Computed values

Compound & Symmetry & System & Theory & Result & measured \\
\hline
wurtzite GaN & - & -2% uniaxial strain along [0001] & DFT (PBEsol) & elastic constant C33 383.7 GPa; elastic constant C44 93.94 GPa; energy relative to the unstrained cell 5.425 meV/atom; Poisson's ratio (Hill average) 0.274; longitudinal speed of sound in a polycrystal 7.434 km/s; transverse speed of sound in a polycrystal 4.147 km/s & GaN (P63mc): Poisson's ratio = 0.23 (biaxial strain, survey of literature data, x-ray lattice strain); unstrained GaN (P63mc): longitudinal speed of sound = 7.8 km/s (from the single-crystal elastic constants), transverse speed of sound = 4.44 km/s (from the single-crystal elastic constants); unstrained GaN (wurtzite, P63mc): C33 = 390 GPa (298 K), C44 = 101 GPa \\
tetragonal ordered Mg$_{0.5}$Cd$_{0.5}$S & P$\bar{4}$m2 & - & HSE06@PBE & calculated smallest direct gap 3.113 eV & - \\
hexagonal AlP$_{2}$ & P6/mmm & - & PW91 & volume 16.2 Å³ per atom & - \\
β-Sn & - & - & WC & lowest optical phonon at the zone centre (negative if imaginary) 47.96 cm⁻¹ & - \\